Computed values

crystal, space group, system, method, calculated bandgap energy [eV], experiment
barium indate (Ba2In2O5), Ima2, "ε = -2.25% along [100], all other strain components zero", GGA-PBEsol, 1.03, "Ba2In2O5 (Ima2): optical gap = 2.94 eV (at an unstated temperature, by diffuse reflectance spectroscopy, on a polycrystal)"
carbon (C), -, "two-dimensional crystal, biaxial in-plane strain ε = +0.8%", SCAN, 0.00, -
wurtzite SiGe, P63mc, -, GW (G0W0@PBE), 0.88, "Si0.5Ge0.5 (alloy, amorphous): optical gap = 1.45 eV (film, hydrogenated a-Si,Ge:H, about 50 at.% Ge, glow discharge, Tauc plot)"
defect chalcopyrite zinc aluminum selenide, -, "ε_[001] = -3%, uniaxial", HSE06@PBE, 2.97, "unstrained ZnAl2Se4 (I-4): band gap = 3.52 eV (13 K, optical energy gap)"
Zn2CdMgO4, Amm2, -, GW (G0W0@PBE), 1.67, -
zinc metastannate (ZnSnO3), R32, "+2% (0001) biaxial strain, out-of-plane dimension fixed", PBEsol+D3, 0.78, ZnSnO3 (phase not stated): band gap = 3.5 eV (1e+20 carriers per cm³)
V5Ti3C4, P3m1, lattice fixed to that of Ti3Ta5C4, GGA-PBE, 0.00, -
Sb2O2Te, R3m, -, GGA-PBEsol, 0.26, -